Computed values

DFT (LDA) run on Ni₇V in Fm-3m, neutral vanadium on the Ni site (next to 12 Ni), 32-atom cell finished: average DOS within approximately ±0.4 eV of the Fermi level = 1.354 states/eV per atom, spin polarization ratio near the Fermi energy = -0.57 %, total spin magnetic moment of the cell = 0.156 μ_B, maximum site-projected spin moment = 0.025 μ_B
BEEF-vdW run on KO₃Tc in P2₁/m finished: electron effective mass m* = 1.89 m_e
hybrid DFT (HSE06) run on (11-20) O₃SiZn surface in R3m, 9.4 Å film finished: EA = 3.40 eV
DFT (r2SCAN) run on Al₃Ga₄InP₈ in P-42m, Sb atom occupying a P lattice site (SbP) (next to 1 Al, 2 Ga and 1 In), 1 in 16 finished: substitutional energy = 1.17 eV
evGW0@r2SCAN run on LiNbO3-type MgO₃Ti, W atom occupying a Ti lattice site (WTi), 1 in 8 finished: computed maximum gap around the Fermi energy = 3.516 eV; vs expt.: undoped MgO3Ti (R-3): band gap 3.7 eV (298 K)
r2SCAN+SOC run on La4CoCl5 in C2/m, neutral Cl interstitial, 30-atom cell, from the pure elements (remark: doubtful: it includes the strain energy of another functional's geometry) finished: E_form = -3.10 eV
SevenNet-0 (machine-learned potential) run on (100) FSSm surface in P4/nmm, 5.8 Å film finished: specific surface energy = 0.87 J m-2
DFT-PBEsol run on Cu3Au-type Pt₃Ti, Ba atom occupying a Ti lattice site (BaTi), 1 in 8 (remark: doubtful) finished: substitutional energy = 3.11 eV
DFT (LDA) run on Ge₂La₃Ni₂ in Immm (remark: doubtful: it includes the strain energy of another functional's geometry) finished: formation energy per atom = -0.63 eV atom⁻¹
r2SCAN+SOC run on ordered Ge₁.₅Si₃.₅C in Cm, S atom occupying a C lattice site (SC) (next to 2 Ge and 2 Si), 1 in 6 (remark: doubtful: it includes the strain energy of another functional's geometry) finished: substitutional energy = -0.21 eV
DFT (r2SCAN) run on (11-20) AsCaPt surface in P-6m2, 8.4 Å film finished: average DOS within approximately ±0.2 eV of the Fermi level = 0.465 states/eV per atom
DFT (LDA) run on (100) Pb₃SeSn₂Te₄ surface in I4/mmm, 8.9 Å film finished: EA = 4.39 eV
DFT-PBEsol run on Fe₃Si in Fm-3m, Pd atom occupying a Fe lattice site (PdFe) (next to 8 Fe), 16.7% Pd finished: average DOS within approximately ±0.4 eV of the Fermi level = 0.800 states/eV per atom, spin polarization ratio near the Fermi energy = -22.58 %, total spin magnetic moment of the cell = 10.51 μ_B, maximum site-projected spin moment = 2.167 μ_B
DFT-PBEsol run on (001) Ge₂Si₂Y₃ surface in C2/m, 13.4 Å film finished: specific surface energy = 1.14 J m-2
HSE03 run on (001) RbSe₂Ti surface in C2/c, 8.3 Å film (remark: doubtful: it includes the strain energy of another functional's geometry) finished: specific surface energy = 0.55 J m-2
hybrid DFT (HSE06) run on (100) CS₃Y₄ surface in I4/mmm, 8.1 Å film (remark: doubtful: it includes the strain energy of another functional's geometry) finished: specific surface energy = 0.64 J m-2
DFT (r2SCAN) run on CdZn4O5 in I-4m2, Ga substituting for Zn (site 1 of 2), 1 in 20 finished: substitutional energy = -0.80 eV
DFT (r2SCAN) run on MoCoNi2, (001) film, about 8 Å thick ({0001} on the underlying hexagonal axes), with Ir for the outermost Co finished: workfunction = 5.27 eV
DFT-PBEsol run on Nb₂O₇Sr₂ in C2/m (remark: without LO-TO splitting) finished: ω_max(Γ) = 852 1/cm; vs expt.: Nb2O7Sr2 (Cmc21): highest zone-centre phonon 864.9 cm⁻¹ (300 K, Raman scattering)
MGGAC run on TlSe-type KInS2 in I4/mcm finished: computed band gap = 3.34 eV
r2SCAN+SOC run on C₂HfSb₂Sc₃ in P3m1, Zr atom occupying a Sc lattice site (ZrSc) (site 2 of 3), 1 in 12 finished: average DOS within approximately ±0.4 eV of the Fermi level = 0.443 states/eV per atom
DFT (r2SCAN) run on (010) GaSe₂Y₃ surface in Immm, 14.4 Å film finished: average DOS within approximately ±0.2 eV of the Fermi level = 0.246 states/eV per atom
r2SCAN+rVV10 run on Pt₂SSe₂Te in P2₁, ultrathin sheet, 3 layers finished: electron effective mass m* = 0.76 m_e
MACE-MPA-0 (machine-learned potential) run on PtScSn in P6₃mc finished: minimum optical phonon frequency ω_min at the Γ point (imaginary modes negative) = 61.74 1/cm
r2SCAN0+SOC run on Fr₂Ga₃ in Fmmm, In atom occupying a Ga lattice site (InGa) (5-fold site), 1 in 18 finished: computed maximum gap around the Fermi energy = 0.808 eV, computed gap between the highest occupied and lowest unoccupied levels = 0.808 eV
DFT (r2SCAN) run on Cu₂HgS₄Si in I-42m finished: elastic tensor component C13 = 66.83 GPa, elastic tensor component C33 = 100.5 GPa, elastic tensor component C44 = 39.51 GPa, ν (Hill average) = 0.333, isotropic aggregate VP = 4.816 km/s, polycrystalline shear wave velocity = 2.413 km/s
DFT-PBEsol run on In₃Pd₁₂Sb in P4/mmm, neutral Sb on the In site (SbIn) (site 1 of 2), 32-atom cell finished: average DOS within approximately ±0.4 eV of the Fermi level = 0.565 states/eV per atom
DFT (LDA) run on SiTaW, film, in (010) orientation,, about 9 Å thick ({100} on the underlying tetragonal axes) finished: average DOS within approximately ±0.2 eV of the Fermi level = 0.871 states/eV per atom
r2SCAN+rVV10 run on Ni2AgSn4 in R-3m, (0001) surface, 8.8 Å film finished: average DOS within approximately ±0.2 eV of the Fermi level = 0.662 states/eV per atom
r2SCAN+SOC run on (110) InPdPtY surface in F-43m, 7.1 Å film finished: average DOS within approximately ±0.2 eV of the Fermi level = 0.554 states/eV per atom
hybrid DFT (HSE06) run on La3Co2Si2N3 in I4/mmm, (100) surface, 5.7 Å film finished: computed band gap = 0.00 eV
r2SCAN+SOC run on CaGe₃Zn₄ in P4/mmm finished: average DOS within approximately ±0.4 eV of the Fermi level = 0.168 states/eV per atom